Calculated properties

At the PBEsol level, In4Sb3As (P-43m) (remark: doubtful: the k-mesh, or the interpolation on it, may be too coarse) shows a G_Hill of 13.29 GPa, a Hill-averaged Young's modulus of 36.32 GPa, a ν_VRH of 0.366, a theoretical Vickers hardness (Hv, empirical model) of 2.007 GPa, a longitudinal wave speed cL in a polycrystal of 3.338 km/s and a polycrystalline transverse sound velocity of 1.534 km/s. At the revPBE level, a substitutional Fe impurity at the Ga site in Al3GaN4 (P3m1) (substitution level 1/4) (remark: doubtful: it includes the strain energy of another functional's geometry) shows a ΔE_sub of 1.70 eV. At the PBEsol level, the (11-20) surface of TaNb3Mo2 (P-3m1) (4.6 Å film) shows an electronic density of states near the Fermi level (within about 0.2 eV) of 1.312 states/eV per atom. At the PBEsol level, the (11-20) surface of TiNb2MoN4 (P-6m2) (4.4 Å film) shows a work function of 3.46 eV. At the r2SCAN level, the (010) surface plane of MoW2Ge2Si4 (C2/m) (4.6-Å-thick slab) shows an electronic density of states near the Fermi level (within about 0.2 eV) of 0.521 states/eV per atom. According to PBE, AuCsSe (Cmcm) has a lattice constant a of 7.352 Å, a length of lattice vector b of 8.794 Å and a unit cell dimension c of 7.349 Å. In the lab, it shows a = 7.165, b = 8.625, c = 6.862 Å (diffraction, on the paper's own axes). At the r²SCAN+rVV10 level, the (100) surface plane of SnCuInAg (Pmn21) (4.1-Å-thick slab) (remark: doubtful: it includes the strain energy of another functional's geometry) shows a surface energy σ of 0.86 J m⁻². According to HSE06@PBE, Zn5S4Se (Cm) has a theoretical widest band gap in the vicinity of the Fermi level of 2.743 eV and a theoretical E_LUMO − E_HOMO of 2.743 eV. According to PET-MAD-S 1.6 (machine-learned potential), SnGeTe2 (Cm) (remark: doubtful) has a volume per atom of 30.4 Å3/atom. According to PW91, the (001) surface of Pt2Mo-type VNi2 (Immm) (15.0 Å film) has an electronic density of states near the Fermi level (within about 0.2 eV) of 1.089 states/eV per atom. At the PW91 level, Hf2TiSi3C6 (P31m) (remark: doubtful: it includes the strain energy of another functional's geometry) shows a mixing enthalpy with respect to P3m1 HfSiC2 and P3m1 TiSiC2 of -4.895 meV/atom. At the PBE level, the (100) surface plane of ZnMgO2 (C2/m) (6.4-Å-thick slab) shows a ⟨dNN⟩ of 2.122 Å, a z_max − z_min of the slab's atomic positions of 4.369 Å and a closest atom–atom distance of 2.077 Å. According to r2SCAN, Ba2Ca2TiRuO8 (Amm2) (remark: doubtful: it includes the strain energy of another functional's geometry) has a mixing enthalpy with respect to I4mm BaCaRuO4 and I4mm BaCaTiO4 of -9.307 meV/atom. At the LDA level, the (110) surface plane of NiIrSi2 (Pmm2) (8.9-Å-thick slab) shows an electronic density of states near the Fermi level (within about 0.2 eV) of 0.322 states/eV per atom. According to r2SCAN, a neutral C interstitial defect in Zn2HfGe (P4/mmm) (32-site supercell, all Δμ = 0 relative to the elemental phases) (remark: doubtful) has an energy of formation of 0.79 eV. At the r²SCAN+rVV10 level, Cd3Mg4O7 (C2/m) shows a volume per atom of 11.0 Å3/atom.